Calculated properties

Calculations on ZrTa4C5 (space group C2/m) (+1.6% biaxial strain in the (001) plane) with PET-MAD-S 1.6 (machine-learned potential) yield an elastic strain energy of 9.310 meV per atom and a mean in-plane normal stress in the tension-positive convention of 7.955 GPa.

With DFT (PBE), we obtain for InGaScSb3 (space group I4mm) a volume of 27.4 Å^3/atom.

Calculations on delta-molybdenum mononitride (space group P63mc) with DFT (PBE) yield an average DOS within approximately ±0.4 eV of the Fermi level of 0.398 states/eV per atom.

With PBE+U, we obtain for ordered PbSr0.5Ca0.5Ti2O6 (space group I4/mmm) (remark: doubtful) a conduction-band effective mass of 0.66 mₑ.

Calculations on CdZn2O3 (space group Cm) (uniaxially strained by +3% along [100], zero transverse strain) with DFT (PBEsol) yield an average nearest-neighbour interatomic distance of 2.020 angstrom, a smallest first-neighbour distance of zinc of 1.965 angstrom and a maximum distance from Zn to its first-shell neighbors of 2.047 angstrom.

Calculations on Cd2Hg2Cl3I5 (space group Pmm2) (+2% biaxial strain in the (001) plane) with PBE+D3(BJ) yield a volume of 35.3 Å^3/atom.

With r2SCAN meta-GGA, we obtain for In2GaN3 (space group Imm2) a lowest optical phonon frequency at Γ (imaginary shown as negative) of 107.4 cm^-1.

With DFT-LDA, we obtain for MnFe2Ni9 (space group Cmmm) (-0.8% biaxial strain in the (001) plane) a calculated energy band gap of 0.00 eV.

Calculations on magnesium metagermanate (MgGeO3) (space group R-3) (lattice parameters set to MgSiO3 values) with DFT (PBE) yield an average nearest-neighbour interatomic distance of 1.856 angstrom and an average Ge-site bond length (6 nearest neighbors) of 1.882 angstrom.

Calculations on CoAg (space group Pm-3m) with MACE-MPA-0 (machine-learned potential) yield an elastic constant C11 of 102.7 GPa, an elastic constant C12 of 130.5 GPa and an elastic constant C44 of 98.53 GPa.

Calculations on Hf6Fe7Ga16 (space group I4/mmm) with DFT (PBE) yield an a-axis lattice constant of 8.609 angstrom and a cell parameter along the c axis of 12.01 angstrom.

With DFT (PBEsol), we obtain for ordered Hf0.5Ti0.5C (space group R-3m) an enthalpy of formation of -0.90 eV/atom.

With DFT (PBE), we obtain for AgAlSSe (space group R3m) ((0001)-plane biaxial strain: -1.5%) an elastic strain energy of 2.857 meV per atom and a mean in-plane normal stress in the tension-positive convention of -1.217 GPa.

With DFT (PBEsol), we obtain for Mg2Cu (space group Fddd) (uniaxial [010] strain of +2%) a volume of 17.8 Å^3/atom. Experiment gives unstrained Mg2Cu (Fddd) a volume of 18.22 Å³/atom (diffraction).

Calculations on ordered InGa0.5Al0.5O3 (space group Cm) ((001)-plane biaxial strain: +1.5%) with MACE-MPA-0 (machine-learned potential) yield a volume of 12.2 Å^3/atom.

With PET-OMat-S+D3(BJ) (machine-learned potential), we obtain for ordered Cs0.25Rb0.75H (space group Pm-3m) a volume of 27.7 Å^3/atom.